Computed values

formula  space group  functional  remark  result  experimental value
Pr2O3  R-3c, no. 167  r2SCAN  -  volume 17.1 Å³/atom  Pr2O3 (P321): volume 15.40 Å³/atom (diffraction)
SrRh3Ga2  P6/mmm  PBEsol  -  theoretical band gap 0.00 eV  -
FeAuS2  I-42d  r2SCAN  -  net magnetic moment 0.00 μB/atom  -
VNa2KO4  Cmcm, no. 63  HSE06  -  theoretical least direct gap 5.60 eV  -
CrScAg2O4  R-3m, no. 166  r2SCAN+U  the magnetic order is undecided  largest atomic moment 2.52 μB; magnetisation 0.34 T; lead of parallel spins over the best other order 0.0 meV per magnetic atom  -
HoNaO2  R-3m, no. 166  r2SCAN  -  density 6.75 g/cm³; energy above competing phases 9 meV/atom  -
VMnLiO4  I212121, no. 24  r2SCAN+U  -  density 3.38 g/cm³; energy above competing phases 34 meV/atom  -
InY2Ge2  P4/mbm, no. 127  PBE  -  density 6.28 g/cm³; energy above competing phases 7 meV/atom; cohesive energy 4.36 eV/atom; states at Fermi level 0.47 per eV per atom  -
TcNbPbNaO6  Cm, no. 8  r2SCAN  -  net magnetic moment 0.00 μB/atom  -
V2TiC2  R-3m, no. 166  r2SCAN  -  density 5.46 g/cm³; energy above competing phases 8 meV/atom; cohesive energy 6.59 eV/atom; states at Fermi level 0.29 per eV per atom  -
RbLuSiO4  P21  HSE06  -  theoretical least direct gap 6.27 eV; density 5.28 g/cm³; energy above competing phases 52 meV/atom  -
RbCuZnTe2  I-4m2  HSEsol  -  volume 27.6 Å³/atom  -
Cr3Sr4O10  I4/mmm, no. 139  r2SCAN+U  -  net magnetic moment 0.00 μB/atom  -
CrInF5  P-1, no. 2  r2SCAN+U+rVV10  -  density 4.33 g/cm³; energy above competing phases 89 meV/atom  -
Cs2PdBr4  P4/mmm  HSE06  -  theoretical band gap 2.82 eV  -
AlFeSr2O6  P4/mmm, no. 123  r2SCAN  -  density 5.43 g/cm³; energy above competing phases 9 meV/atom; cohesive energy 5.50 eV/atom; states at Fermi level 0.19 per eV per atom  -
PdHgCs2F6  P4/mmm, no. 123  r2SCAN  -  largest atomic moment 1.26 μB; lead of parallel spins over the best other order -236 meV per magnetic atom  -
FeCuI4  I-42m, no. 121  r2SCAN+rVV10  -  theoretical band gap 0.65 eV  -
alpha-Gd2S3  -  PBE  -  formation energy -2.10 eV/atom  -
Ir2GdGeSi  I4mm, no. 107  r2SCAN  -  volume 17.1 Å³/atom  -
GdZn3P3  P63/mmc  r2SCAN+rVV10  the magnetic order is undecided  largest atomic moment 6.98 μB; magnetisation 0.00 T; lead of parallel spins over the best other order -1 meV per magnetic atom  -
ThOCN2  P21/m, no. 11  r2SCAN  -  energy above competing phases 27 meV/atom  -
B27 FeB  -  r2SCAN  -  density 6.79 g/cm³; states at Fermi level 0.53 per eV per atom  density 6.75 g/cm³
Pb2Sr5S2I10  P3m1, no. 156  r2SCAN+rVV10  -  formation energy -1.64 eV/atom  -